{"formula": "rhombohedral nickel(II) sulfide", "xc": "vdW-DF2", "lattice constant a [Å]": 9.919, "lattice constant c [Å]": 3.280, "lab value": "a = 9.616, c = 3.152 Å (millerite)"}
{"formula": "Sn2P2Se6", "sg": "P21/c", "case": "on the r2SCAN+rVV10 structure", "xc": "LC-ωPBE", "calculated band gap [eV]": 5.8, "lab value": "band gap 1.73 eV (single crystal)"}
{"formula": "hcp cadmium", "xc": "revPBE+D3", "elastic constant C33 [GPa]": 62.5, "elastic constant C44 [GPa]": 19.9, "elastic constant C66 [GPa]": 31.1, "lab value": "C33 50.9 GPa (hexagonal, single crystal, 298 K), C44 19 GPa (hcp (Mg type), single crystal), C66 37.74 GPa (single crystal, 300 K)"}
{"formula": "CdI2-type iron(II) iodide", "xc": "DFT-PBEsol", "spin moment of Fe [μB]": 3.37, "lab value": "ordered moment 3.7 μB (for Fe)"}
{"formula": "senarmontite (antimony trioxide)", "xc": "SCAN", "volume [Å³ per atom]": 18, "lab value": "volume 17.17 Å³/atom (diffraction)"}
{"formula": "europium manganite", "sg": "Pnma, #62", "xc": "HSE06+D3", "isotropic shear modulus [GPa]": 81.9, "isotropic Young's modulus [GPa]": 212, "isotropic Poisson's ratio": 0.293, "elastic constant C11 [GPa]": 205, "elastic constant C12 [GPa]": 144, "elastic constant C13 [GPa]": 108}
{"formula": "InCl3", "sg": "C2/m", "xc": "PBE0", "calculated band gap [eV]": 5.9}
{"formula": "ZrSeS", "sg": "P3m1, #156", "case": "structure from r2SCAN with the rVV10 vdW correction", "xc": "G₀W₀@r2SCAN", "calculated band gap [eV]": 1.6, "lab value": "ZrSeS (alloy, P-3m1): band gap 1.32 eV (optical absorption)"}
{"formula": "TmZn", "sg": "Pm-3m", "xc": "r2SCAN+rVV10", "elastic constant C33 [GPa]": 111, "elastic constant C44 [GPa]": 58.7, "elastic constant C66 [GPa]": 58.7, "lab value": "C44 52.2 GPa (300 K)"}
{"formula": "LaAl", "sg": "Cmcm, #63", "xc": "revPBE", "volume [Å³ per atom]": 27}
{"formula": "TaNi3", "sg": "P21/m", "xc": "revPBE+D3", "lattice constant a [Å]": 4.482, "lattice constant b [Å]": 5.053, "lattice constant c [Å]": 8.524, "cell angle β [degrees]": 100.86, "lab value": "a = 4.532, b = 5.125, c = 8.632 Å (quoted cell, on the paper's own axes)"}
{"formula": "iron pyroborate", "sg": "P-1, #2", "xc": "r2SCANh", "calculated band gap [eV]": 2.5, "lab value": "band gap 3.6 eV (absorption edge from diffuse reflectance)"}
{"formula": "calcite CaCO3", "sg": "R-3c", "xc": "revTPSS", "formation energy [eV per atom]": -2.3, "lab value": "formation enthalpy -1207.6 kJ/mol (298 K)"}
{"formula": "pyrite-type manganese ditelluride", "xc": "DFT-PBEsol", "spin moment of Mn [μB]": 2.22, "lab value": "ordered moment 5 μB (cubic, for Mn, 4.2 K)"}
{"formula": "Zn3P2S8", "sg": "P-4n2, #118", "xc": "PBE0", "calculated band gap [eV]": 4.3, "lab value": "band gap 3.12 eV (optical)"}
{"formula": "Sr3Cu2Sc2O5S2", "sg": "I4/mmm", "case": "on the r2SCAN structure", "xc": "r2SCAN with spin-orbit coupling", "calculated band gap [eV]": 2.2, "lab value": "band gap 3.14 eV (undoped)"}
{"formula": "antimony trifluoride", "sg": "Ama2, #40", "xc": "DFT (r2SCAN)", "lattice constant a [Å]": 7.207, "lattice constant b [Å]": 7.433, "lattice constant c [Å]": 4.912, "lab value": "a = 7.26, b = 7.46, c = 4.95 Å (diffraction, on the paper's own axes)"}
{"formula": "Zn3In2S6", "sg": "P3m1, #156", "xc": "BEEF-vdW", "volume [Å³ per atom]": 23, "lab value": "volume 22.29 Å³/atom (diffraction)"}
{"formula": "iridium trisilicide", "sg": "P63mc, #186", "xc": "BLYP", "volume [Å³ per atom]": 17, "lab value": "volume 13.57 Å³/atom (diffraction)"}
{"formula": "RhSi", "sg": "P21/c", "xc": "optB86b-vdW", "volume [Å³ per atom]": 13, "lab value": "volume 13.04 Å³/atom (diffraction)"}
{"formula": "BaHo2ZnO5", "sg": "Pnma, #62", "xc": "DFT (LDA)", "static dielectric constant": 19, "lab value": "static permittivity 17.2 (ceramic, at 9.8 GHz)"}
{"formula": "rock-salt strontium oxide", "sg": "Fm-3m, #225", "xc": "DFT (LDA)", "TO phonon at Γ [cm⁻¹]": 216, "lab value": "zone-centre TO phonon 231 cm⁻¹"}
{"formula": "rock-salt manganese(II) oxide", "sg": "Fm-3m, #225", "xc": "AM05", "spin moment of Mn [μB]": 3.97, "lab value": "ordered moment 4.79 μB (for Mn)"}
{"formula": "RbSn2Br5", "sg": "I4/mcm", "xc": "revPBE", "calculated least direct gap [eV]": 2.68, "lab value": "optical gap 3.08 eV (powder, 295 K, diffuse reflectance)"}
{"formula": "wolframite-type MgWO4", "sg": "P2/c", "xc": "DFT-PBE", "lattice constant a [Å]": 4.737, "lattice constant b [Å]": 5.757, "lattice constant c [Å]": 4.974, "cell angle β [degrees]": 90.66, "lab value": "a = 4.689, b = 5.675, c = 4.928 Å (wolframite, powder x-ray diffraction, on the paper's own axes)"}
{"formula": "Ta", "sg": "Im-3m", "xc": "revPBE+D3", "longitudinal speed of sound [km/s]": 4.26, "transverse speed of sound [km/s]": 2.10, "Debye temperature [K]": 269, "lab value": "longitudinal speed of sound 4.19 km/s (polycrystal, ambient reference value in a shock-compression study), transverse speed of sound 2.03 km/s, Debye temperature 246 K (compiled low-temperature limit)"}
{"formula": "cobalt(II) bromide", "sg": "P-3m1, #164", "xc": "revPBE+D3", "remark": "D3 may have made this false", "static dielectric constant": 10}
{"formula": "perovskite potassium cobalt fluoride", "xc": "rev-vdW-DF2", "lattice constant a [Å]": 4.067, "lab value": "a = 4.069 Å (cubic perovskite, single crystal, 293 K, X-ray diffraction)"}
{"formula": "minium (red lead)", "xc": "revTPSS", "volume [Å³ per atom]": 19, "lab value": "volume 18.20 Å³/atom (293 K, diffraction)"}
{"formula": "CeRhAs", "sg": "Pnma, #62", "xc": "rev-vdW-DF2", "bulk modulus [GPa]": 107, "lab value": "bulk modulus 70 GPa (250 K, synchrotron powder XRD in a diamond anvil cell to 2.5 GPa)"}
{"formula": "Na2Ta4O11", "sg": "R-3c", "xc": "rev-vdW-DF2", "volume [Å³ per atom]": 12, "lab value": "volume 11.92 Å³/atom (293 K, diffraction)"}
{"formula": "A15 Ti3Au", "xc": "r2SCANh", "spin moment of Ti [μB]": 0.50}